DFT results

According to r2SCAN+D3, Ga2MgS4 in C2/c has a volume of 20.6 Å³ per atom. When Ga2MgS4 (C2/c) is measured, the volume is 20.81 Å³/atom (diffraction). According to DFT (PBEsol), Ni2MnIn in Fm-3m has a spin moment of Ni of 0.35 μB and a spin moment of Mn of 3.41 μB. In the lab, it shows an ordered moment of 0.2 μB (for Ni, 50 K, neutron powder diffraction) and an ordered moment of 3.7 μB (for Mn, 15 K, XMCD). At the vdW-DF3-opt2 level, BaFe2Se3 in Pnma shows a lattice constant a of 11.531 Å, a lattice constant b of 5.353 Å and a lattice constant c of 8.992 Å. As measured, it has a = 11.883, b = 5.414, c = 9.141 Å (5 K, diffraction, on the paper's own axes). According to AM05, pseudo-hollandite Cr5TlSe8 has a spin moment of Cr of 2.58 μB.